Cs2NaFeCl6 double perovskite: theory against experiment

Volume. Calculations give 27.01 Å³/atom with B1WC, 29.16 Å³/atom with DFT (PBE), 27.82 Å³/atom with r2SCAN meta-GGA, 28.71 Å³/atom with mBEEF, 27 Å³/atom with DFT (PBEsol), 28.56 Å³/atom with SevenNet-0 (machine-learned potential), 28.5 Å³/atom with HSE06 hybrid DFT and 29.04 Å³/atom with MACE-MPA-0 (machine-learned potential). Measurements give 27.64 Å³/atom (300 K, diffraction).

Highest zone-center phonon (calculated without LO-TO splitting). Calculations give 286.5 cm⁻¹ with HSE06 hybrid DFT, 254 cm⁻¹ with MACE-MPA-0 (machine-learned potential), 284.5 cm⁻¹ with DFT (PBEsol) and 287.4 cm⁻¹ with r2SCAN meta-GGA. Experiment gives 299.7 cm⁻¹ (single crystal, 110 K, polarised Raman scattering).

Band gap. Calculations give 1.67 eV with r²SCAN+rVV10, 1.05 eV with revTPSS, 1.66 eV with r2SCAN meta-GGA, 0.53 eV with DFT-LDA, 3.89 eV with HISS, 1.62 eV with mBEEF, 0.66 eV with DFT (PBEsol), 0.67 eV with PBEsol+SOC, 3.11 eV with HSE06 hybrid DFT, 2.68 eV with B1WC, 0.87 eV with DFT (PBE) and 1.87 eV with PBEsol+U. In the lab it is 2.48 eV (optical gap, at 90 K, by optical absorption, on a single crystal) and 2.07 eV.